Computed values

formula, space group, system, lab value, theory, atomic volume [Å³/atom]
Fe2Pd3Ni3, Pm, +1.5% biaxial strain in the (001) plane, -, PBEsol, 13
chalcopyrite CdGeP2, I-42d, +4.5% biaxial strain in the (001) plane, unstrained CdGeP2 (I-42d): volume 22.15 Å³/atom (diffraction), LDA, 22